Na2Hg(OH)2 (space group I4/mmm) was studied in r2SCAN+rVV10, where its average volume per atom equals 14.8 Å³ per atom.
Within r2SCANh, Sr2YSbO6 (space group Fm-3m) is found to have an average volume per atom of 14.2 Å³ per atom.
Within r2SCAN+rVV10, tetragonal EuSe2 (space group #140) is found to have an average volume per atom of 25.5 Å³ per atom.
monoclinic Co3MgLi2O8 (space group #12) was studied in r2SCAN+U, where its average volume per atom equals 9.5 Å³ per atom.
rhombohedral PaLuO4 (space group #166) was studied in r2SCAN meta-GGA, where its average volume per atom equals 12.7 Å³ per atom.
monoclinic AlRa2SeBr5 (space group #9) was studied in r2SCAN+rVV10, where its average volume per atom equals 35.1 Å³ per atom.
Within r2SCAN meta-GGA, rhombohedral BeYEuF7 (space group #146) is found to have an average volume per atom of 13.1 Å³ per atom.
Within r2SCAN+U, monoclinic TiAlMgGdO6 (space group #7) is found to have an average volume per atom of 10.2 Å³ per atom.
CaCu5-type Co5Y was studied in r2SCAN meta-GGA, where its average volume per atom equals 13.8 Å³ per atom. When it is measured, the volume is 14.06 Å³/atom (diffraction).
cubic BiCs2Br6 (space group #225) was studied in r2SCAN+rVV10, where its average volume per atom equals 35.7 Å³ per atom.
tetragonal PbRh2Li4As (space group #122) was studied in DFT (PBE), where its average volume per atom equals 14.8 Å³ per atom.
Within r2SCAN meta-GGA, Eu2NBr (space group P-3m1) is found to have an average volume per atom of 22.4 Å³ per atom.
Within DFT (PBE), orthorhombic BeCaF4 (space group #63) is found to have an average volume per atom of 14.0 Å³ per atom.
monoclinic Pb2K2TeSe2 (space group #15) was studied in r2SCAN+rVV10, where its average volume per atom equals 36.9 Å³ per atom.
monoclinic MoK2O4 (space group #12) was studied in r2SCAN meta-GGA, where its average volume per atom equals 18.1 Å³ per atom. Measurements on it find a volume of 18.21 Å³/atom (diffraction).
double perovskite MoLa2LiO6 was studied in r2SCAN+U, where its average volume per atom equals 12.6 Å³ per atom. When it is measured, the volume is 12.54 Å³/atom (295 K, diffraction).
Ba3BiBO3 (space group P63/mmc) was studied in DFT (PBE), where its average volume per atom equals 25.7 Å³ per atom.
Within r2SCAN meta-GGA, A15 V3Sb is found to have an average volume per atom of 14.8 Å³ per atom. Experimentally, it has a volume of 15.07 Å³/atom (diffraction).
Ti2CuAlB5 (space group Cmcm) was studied in r2SCAN meta-GGA, where its average volume per atom equals 9.1 Å³ per atom.
UPt2B (space group P6222) was studied in r2SCAN meta-GGA, where its average volume per atom equals 17.0 Å³ per atom.
Within r2SCAN meta-GGA, Lu3Ni2 (space group R-3) is found to have an average volume per atom of 20.5 Å³ per atom.
rhombohedral BiTlS2 (space group #166) was studied in r2SCAN+rVV10, where its average volume per atom equals 26.8 Å³ per atom. In experiments on it, the volume is 26.59 Å³/atom (295 K, diffraction).
monoclinic Co2O5P (space group #15) was studied in r2SCAN+rVV10, where its average volume per atom equals 10.6 Å³ per atom.
triclinic OsNaO3 (space group #2) was studied in r2SCAN meta-GGA, where its average volume per atom equals 12.0 Å³ per atom.